First-principles data

Formula & Space group & Case & Theory & Remark & Result & lab value \\
\hline
Bi2Te2Se & - & 2D sheet, double layer, interlayer rotation 180°, Te–Te eclipsed across the interface & HSE06 & - & calculated band gap 1.1 eV & - \\
ordered TiMo0.5W0.5C & P3m1, No. 156 & superlattice with 2/2 periodicity & LDA & - & volume 12 Å³/atom & - \\
VTe2 & - & 2D sheet, double layer, interlayer rotation 180°, Te–Te eclipsed across the interface & rev-vdW-DF2 & - & ionization potential 5.2 eV & - \\
MoWSSe3 & P3m1 & 2 + 2 superlattice & RPBE & doubtful & average electron effective mass 0.57 m_0 & - \\
face-centered cubic Ir & - & - & LDA (VWN) & - & N(E) within ~0.4 eV of EF 0.984 states/eV per atom; direction-averaged Drude plasma frequency 10.43 eV; direction-averaged ρλ 3.735 10⁻¹⁶ Ω m² & Ir (Fm-3m): product of resistivity and mean free path 3.8 10⁻¹⁶ Ω m² (film, 295 K, by Fuchs' model, Fuchs-Sondheimer fit of resistivity against thickness) \\
GaS & - & 2D sheet, parallel-stacked bilayer, S on top of Ga & PBE+D3 & - & ionization potential 6.0 eV & - \\
NbRbO3 & P4mm, No. 99 & - & PBE & - & calculated band gap 1.6 eV & - \\
WSTe & - & 2D sheet, two monolayers stacked with a 180° twist, sulfur above tellurium & LDA & doubtful & E_vac − E_CBM 3.3 eV & - \\
CoO2 & - & 2D sheet, 2L, θ = 0°, O aligned over a deeper O atom & r2SCAN+rVV10 & - & N(E) within ~0.2 eV of EF 0.653 states/eV per atom; spin polarization ratio near the Fermi energy -98.62 %; largest local spin magnetic moment μ_spin 0.720 Bohr magnetons & - \\
Pb2SiGeC4 & P3m1 & 1 + 1 superlattice & PBE & - & formation enthalpy 0.9 eV per atom & - \\
TiSi2C3 & P63mc & - & PBEsol+SOC & - & average electron effective mass 0.92 m_0 & - \\
MgSiS3 & Cc & - & PET-OMAD-S+D3(BJ) (machine-learned potential) & - & elastic Debye temperature θD 297.9 K & - \\